Computed values

GAM run on indium arsenide (Pa-3, no. 205) (remark: without LO-TO splitting) finished: highest phonon wavenumber at q = 0 (without LO–TO splitting) = 187 cm-1; vs experiment: InAs (F-43m): highest zone-centre phonon = 215 cm⁻¹ (polycrystal, far-infrared reflectivity)
HSE06 run on AgY2Si (Amm2, no. 38) finished: calculated band gap = 0.00 eV
HSE06 run on Cu2BaP2 (I4/mmm, no. 139) finished: D(E) averaged from about 0.2 eV below to about 0.2 eV above E_F = 0.384 states/eV per atom
r2SCAN run on CaMg2Ga2N4 (Cm) finished: calculated band gap = 2.18 eV